{"compound": "rhombohedral Be₃MgSeTe₃", "space_group": "R3m", "system": "uniaxial strain ∥ [0001]: -0.8%", "method": "r2SCAN-L", "computed direct gap E_g,dir [eV]": 1.933}
{"compound": "Cu2Al2SeS3", "space_group": "C2", "system": "+1% uniaxial strain along [010]", "method": "HSE06", "computed direct gap E_g,dir [eV]": 2.836, "E_strained − E_unstrained [meV per atom]": 0.364, "uniaxial stress (tension positive) [GPa]": 0.601}
{"compound": "wolframite-type magnesium molybdate", "space_group": "P2/c", "method": "DD-r2SCANH", "computed direct gap E_g,dir [eV]": 4.752, "expt.": "MgMoO4 (C2/m): optical gap = 4.97 eV (the energy at which the edge's Urbach tails converge, from 100 to 500 K, by optical absorption, on a single crystal)"}
{"compound": "monoclinic SrAl₄S₇", "space_group": "C2/c", "method": "HSE06", "computed direct gap E_g,dir [eV]": 3.860}
{"compound": "tetragonal CdSnZn₂Te₄", "space_group": "I-4", "system": "uniaxial strain ∥ [001]: +1.5%", "method": "evGW@r2SCAN", "computed direct gap E_g,dir [eV]": 2.023}
{"compound": "orthorhombic ordered Mg₀.₅Zn₀.₅O", "space_group": "Pmmn", "system": "under 4 GPa pressure", "method": "M11", "computed direct gap E_g,dir [eV]": 11.46, "expt.": "Mg0.5Zn0.5O (alloy, P63mc): band gap = 4.5 eV (film)"}
{"compound": "monoclinic K₂CaCl₄", "space_group": "C2/m", "system": "+1% isotropic strain within the (010) plane", "method": "HSE06", "computed direct gap E_g,dir [eV]": 6.444}
{"compound": "orthorhombic cadmium diphosphide", "system": "-2.4% isotropic strain within the (001) plane", "method": "M05-2X", "computed direct gap E_g,dir [eV]": 4.255, "expt.": "unstrained CdP2 (P43212): band gap = 2.02 eV (single crystal, 293 K)"}
{"compound": "orthorhombic ordered Ba₀.₇₅Ca₀.₂₅Se", "space_group": "Cmmm", "system": "fixed Ba₃CaTe₄ cell", "method": "HSE06", "computed direct gap E_g,dir [eV]": 3.001}
{"compound": "wurtzite GaN", "space_group": "P63mc", "system": "+2% biaxial strain in the (11-20) plane", "method": "DD-r2SCANH", "computed direct gap E_g,dir [eV]": 3.286, "expt.": "unstrained GaN (P63mc): band gap = 3.42 eV (direct)"}
{"compound": "tetragonal Cs₅AuO₂Se", "space_group": "P4/mmm", "method": "LDA", "computed direct gap E_g,dir [eV]": 1.157}
{"compound": "orthorhombic Cd₂HgSTe₂", "space_group": "Imm2", "method": "revTPSS", "computed direct gap E_g,dir [eV]": 0.249}
{"compound": "tetragonal ordered Li₂S₀.₅Se₀.₅", "space_group": "P4/mmm", "method": "PBEsol", "computed direct gap E_g,dir [eV]": 2.933}
{"compound": "tetragonal AgZnAsO₄", "space_group": "I-4", "system": "+0.75% isotropic strain within the (001) plane", "method": "HSE06", "computed direct gap E_g,dir [eV]": 3.447}
{"compound": "monoclinic Bi₂Si₂O₇", "space_group": "C2/m", "system": "under 12 GPa pressure", "method": "r2SCAN", "computed direct gap E_g,dir [eV]": 3.403}
{"compound": "tetragonal Cs₂PoBrCl₅", "space_group": "I4mm", "system": "+3% (100) biaxial strain, out-of-plane dimension fixed", "method": "DD-r2SCANH", "computed direct gap E_g,dir [eV]": 5.591}
{"compound": "rhombohedral MgCdZnS₃", "space_group": "R3m", "method": "LDA", "computed direct gap E_g,dir [eV]": 1.553}
{"compound": "tetragonal Fr₂AsOCl₄F", "space_group": "I4mm", "system": "-2.4% uniaxial deformation along [001], cell otherwise fixed", "method": "PBEsol", "computed direct gap E_g,dir [eV]": 1.815}
{"compound": "InAl3As4", "space_group": "Pmm2", "system": "on the lattice of InAl3P4", "method": "rev-vdW-DF2", "computed direct gap E_g,dir [eV]": 1.198}
{"compound": "hexagonal RbBeAs", "space_group": "P-6m2", "method": "DD-RSH-CAM", "computed direct gap E_g,dir [eV]": 1.740}
{"compound": "wurtzite boron phosphide", "space_group": "P6₃mc", "system": "+1.5% isotropic strain within the (10-10) plane", "method": "TM", "computed direct gap E_g,dir [eV]": 2.668, "expt.": "BP (F-43m): smallest direct gap = 4.25 eV (film, photo- and electroreflectance)"}
{"compound": "rhombohedral BeZn₃Te₄", "space_group": "R3m", "method": "PBEsol", "computed direct gap E_g,dir [eV]": 1.598}
{"compound": "LuLiSSe", "space_group": "R-3m", "method": "r2SCAN", "computed direct gap E_g,dir [eV]": 3.205}
{"compound": "tetragonal B₃N₂P", "space_group": "I-4m2", "system": "+1.5% isotropic strain within the (110) plane", "method": "PBEsol", "computed direct gap E_g,dir [eV]": 1.438}